Q: What does revPBE+D3 give for Sr2PbO4-type Cd2SnO4?
A: The cell length a is 5.628 angstrom, the unit cell dimension b is 9.990 angstrom and the c-axis length is 3.217 angstrom.
In experiments on Cd2SnO4 (Pbam), a = 5.546, b = 9.888, c = 3.193 Å (diffraction, on the paper's own axes).

Task: estimate the revPBE result for full-Heusler Co2FeSi.
Answer: cell length a 5.660 angstrom
Experimentally, Co2FeSi (Fm-3m) has a = 5.64 Å (Heusler).

Task: estimate the vdW-DF2 result for EuIr2Si2 (space group I4/mmm).
Answer: cell length a 4.234 angstrom and c-axis length 10.452 angstrom
In the lab, it shows a = 4.084, c = 10.111 Å (300 K, synchrotron powder diffraction).

Q: What does BEEF-vdW give for shcherbinaite (V2O5)?
A: The cell length a is 3.562 angstrom, the unit cell dimension b is 11.612 angstrom and the c-axis length is 4.874 angstrom.
When it is measured, a = 3.545, b = 11.498, c = 4.345 Å (diffraction, on the paper's own axes).

Q: What does r²SCAN+D4 give for BaV2O5(SeO3) (space group Pnma)?
A: The cell length a is 13.935 angstrom, the unit cell dimension b is 5.359 angstrom and the c-axis length is 8.954 angstrom.
Experimentally, BaV2O5(SeO3) (Pnma) has a = 13.929, b = 5.379, c = 8.985 Å (296 K, diffraction, on the paper's own axes).

Q: What does B3LYP give for Fe7C3 (space group Pnma) (remark: it relaxed far from the starting structure)?
A: The cell length a is 4.857 angstrom, the unit cell dimension b is 6.696 angstrom and the c-axis length is 12.594 angstrom.
Experimentally, it has a = 4.537, b = 6.892, c = 11.913 Å (diffraction, on the paper's own axes).

Q: What does BEEF-vdW give for Hf2Au (space group I4/mmm)?
A: The cell length a is 3.251 angstrom and the c-axis length is 11.784 angstrom.
In experiments on it, a = 3.231, c = 11.606 Å (C11b).

Task: estimate the PBEsol result for rock salt RbH (space group Fm-3m).
Answer: cell length a 5.929 angstrom
In experiments on RbH (Fm-3m), a = 6.05 Å (rock salt).